MgZn₂S₂Se [P3m1, No. 156]; DFT-PBEsol (remark: without LO-TO splitting); highest zone-center phonon frequency: 356 cm⁻¹
Fe6CoNi3 [Amm2]; DFT-PBEsol; density: 8.776 g/cm³; mean distance to the nearest neighbour: 2.456 Å; lattice constant a: 3.479 Å; lattice constant b: 3.466 Å; lattice constant c: 17.89 Å; mean distance from Co to its 8 nearest neighbours: 2.460 Å
MgCu₂HfTe₄ [I4̄2m, No. 121], -1% biaxial strain in the (001) plane; LC-ωPBE; calculated band gap: 6.18 eV
AgSn2 [Fm-3m], -1.6% biaxial strain in the (111) plane; PET-OMAD-S (machine-learned potential) (remark: without LO-TO splitting); highest zone-center phonon frequency: 122 cm⁻¹
InGaAlBSb₄ [P222, No. 16]; DFT-PBEsol; formation energy: 0.14 eV per atom
Zr₂NbCo₂ [Immm, No. 71], +3.6% biaxial strain in the (001) plane; DFT-r2SCAN; longest distance from Co to its first shell of neighbours: 2.611 Å; strain normal to the (001) plane: -3.223 %
Sr₂Sc₂O₅ [C2/m, No. 12], at 10 GPa; rigid-ion Morse (force field); volume: 13.1 Å³ per atom
WRu₅N₃ [P3m1, No. 156]; DFT-r2SCAN; density of states within about 0.2 eV of the Fermi level: 0.980 states/eV per atom
SnGeSi₄ [P3m1, No. 156]; DFT-r2SCAN; bulk modulus: 78 GPa
Cs₂SrCdCl₆ [Fm3̄m, No. 225], -0.8% biaxial strain in the (110) plane; DFT-PBEsol; lowest optical phonon at the zone centre (negative if imaginary): -38.69 cm⁻¹; mean electronic relative permittivity: 2.987; long-wavelength refractive index (mean over directions): 1.728
PN₂F₅ [P1, No. 1], at 1.5 GPa; rVV10; density: 2.282 g/cm³; mean distance to the nearest neighbour: 1.460 Å; shortest distance from F to its first shell of neighbours: 1.565 Å; longest distance from F to its first shell of neighbours: 1.608 Å
WMoO₆ [R3m, No. 160], at 2 GPa; revPBE0 (remark: without LO-TO splitting); highest zone-center phonon frequency: 1097 cm⁻¹
Ti₃C₂Ge [P6₃/mmc, No. 194], -0.8% biaxial strain in the (0001) plane; AM05; density of states within about 0.4 eV of the Fermi level: 0.316 states/eV per atom
BaLa2ZnSe5 [I4/mcm], on the lattice of BaLa2ZnS5; DFT-PBEsol (remark: doubtful); static dielectric constant: 17.7
Ta₂Nb₂VN₅ [P6̄m2, No. 187]; DFT-r2SCAN; formation energy: -1.30 eV per atom
2H-tantalum disulfide, +3% uniaxial strain along [1-100], other dimensions held; HSEsol+SOC; calculated band gap: 0.00 eV
Y2AsTe [R3m]; r2SCAN+SOC; volume: 27.2 Å³ per atom
LaYInGa [P4mm]; DFT-r2SCAN; lattice constant a: 3.741 Å; lattice constant c: 7.622 Å; density: 6.418 g/cm³; mean distance to the nearest neighbour: 3.184 Å
K2Li2SeTe [P4mm], +2.4% uniaxial strain along [110]; HISS; volume: 27.5 Å³ per atom
GaAl4P5 [I-4], +1.6% biaxial strain in the (001) plane; DFT-r2SCAN (remark: without LO-TO splitting); highest zone-center phonon frequency: 434 cm⁻¹
Y₃AuNiCuAl₃ [P6̄, No. 174]; DFT-HSE06; calculated band gap: 0.00 eV
RhCu [P4/nmm]; DFT-r2SCAN; elastic constant C13: 176.4 GPa; elastic constant C33: 236.7 GPa; elastic constant C44: 123.4 GPa; Poisson's ratio (Hill average): 0.315; longitudinal speed of sound in a polycrystal: 5.473 km/s; transverse speed of sound in a polycrystal: 2.844 km/s
SnPb₃Se₂Te₂ [Fmm2, No. 42]; DFT-HSE06; hole mass (harmonic mean over directions): 0.142 m_e; energy of mixing from Pb2SeTe and Sn2SeTe in the Pmm2 structure: -0.464 meV/atom
delafossite copper scandium oxide [R3̄m, No. 166]; DFT-HSE06; calculated band gap: 3.63 eV [experimental value: optical gap 3.88 eV (3-layer polytype, powder, UV-vis absorption spectra)]
KLaO₂ [P6₃/mmc, No. 194]; DFT (LDA); hole mass (harmonic mean over directions): 1.617 m_e; shear modulus (Hill average): 35.59 GPa; Young's modulus (Hill average): 92.60 GPa; elastic constant C11: 173.6 GPa; elastic constant C12: 66.89 GPa
SrAg2O2 [I41/amd]; LDA+U (remark: without LO-TO splitting); highest zone-center phonon frequency: 569 cm⁻¹
Ca₂HgF₆ [Immm, No. 71]; DFT-r2SCAN; volume: 13.7 Å³ per atom
Nb₆RuAlC₄ [P6̄m2, No. 187]; PET-MAD-S 1.6 (machine-learned potential) (remark: without LO-TO splitting); highest zone-center phonon frequency: 590 cm⁻¹
BaPdO₃ [P6₃mc, No. 186], -1.2% uniaxial strain along [11-20]; DFT-r2SCAN; static dielectric constant: 14.9
GeSi₃ [Cmme, No. 67]; DFT-HSE06; calculated band gap: 0.67 eV
CoSc₃N [Pm3̄m, No. 221]; r2SCAN+SOC (remark: doubtful); net magnetic moment: 0.37 μB per atom
alpha-strontium metasilicate, +0.8% biaxial strain in the (100) plane; DFT-r2SCAN; volume: 15.0 Å³ per atom [experimental value: unstrained SrSiO3 (C2/c): volume 14.87 Å³/atom (293 K, diffraction)]